Within PBEsol, BaRh2Sn in P63/mmc, hexagonal is found to have a formation energy per atom of -0.41 eV/atom.

Ti6InGaN2 in P4/mmm, tetragonal was studied in PET-OMAD-S (machine-learned potential), where its formation energy per atom equals -1.06 eV/atom.

Within PBEsol, Pt2Al in Pnma (+2.4% biaxial strain in the (010) plane) is found to have a density of states N(E) averaged over approximately E_F ± 0.4 eV of 0.377 states/eV per atom, an energy relative to the unstrained structure of 13.01 meV/atom and a mean in-plane stress (negative in compression) of 5.633 GPa.

carbon disulfide in Cmce, orthorhombic (at 0.5 GPa) was studied in r2SCAN+D3(BJ) (remark: doubtful), where its unit-cell parameter c equals 9.116 angstrom. Measurements on CS2 (Cmce) find a = 6.344, b = 5.524, c = 8.997 Å (single crystal, 143 K, single-crystal X-ray diffraction, on the paper's own axes).

Within rVV10, C6H10ClNPbS2 in P-1 (remark: doubtful: it relaxed to a cell whose proportions differ from the given one's by over 8%; without LO-TO splitting) is found to have a highest phonon wavenumber at q = 0 (without LO–TO splitting) of 3065 cm⁻¹.

Within PBEsol, Fe5PbAl4 in P4/mmm is found to have a volume of 13.0 A^3/atom.

padmaite (PdBiSe) was studied in r2SCAN, where its ρ equals 9.533 g/cm3, its avg. NN distance r_NN equals 2.682 angstrom, its a-axis length equals 6.501 angstrom and its average distance from the Bi site to its 4 nearest neighbors equals 2.761 angstrom. Experiment gives it a density of 9.86 g/cm³ (padmaite) and a = 6.432 Å.

Gd3Pb7 in Cmmm, orthorhombic was studied in PBEsol, where its a-axis length equals 4.532 angstrom, its unit-cell parameter b equals 26.80 angstrom, its unit-cell parameter c equals 4.582 angstrom, its ρ equals 11.47 g/cm3 and its avg. NN distance r_NN equals 3.214 angstrom.

Within LAK, Bi2O2Se in I4/mmm (+1.5% uniaxial strain along [100], other dimensions held) is found to have a calculated E_g of 0.73 eV.

LiMgPtPb in F-43m, cubic was studied in AM05, where its formation energy per atom equals -0.46 eV/atom.

Within r2SCAN, UMo4C4 in I4/m, tetragonal is found to have a density of states N(E) averaged over approximately E_F ± 0.2 eV of 0.786 states/eV per atom, a Voigt–Reuss–Hill shear modulus of 112.1 GPa, an aggregate Young's modulus Y (VRH) of 289.6 GPa, an elastic stiffness coefficient c11 of 408.3 GPa, an elastic stiffness coefficient c12 of 177.9 GPa and an elastic stiffness coefficient c13 of 127.8 GPa.

HfZrS2Se2 in P3m1, trigonal was studied in r2SCAN+rVV10, where its volume equals 24.0 A^3/atom.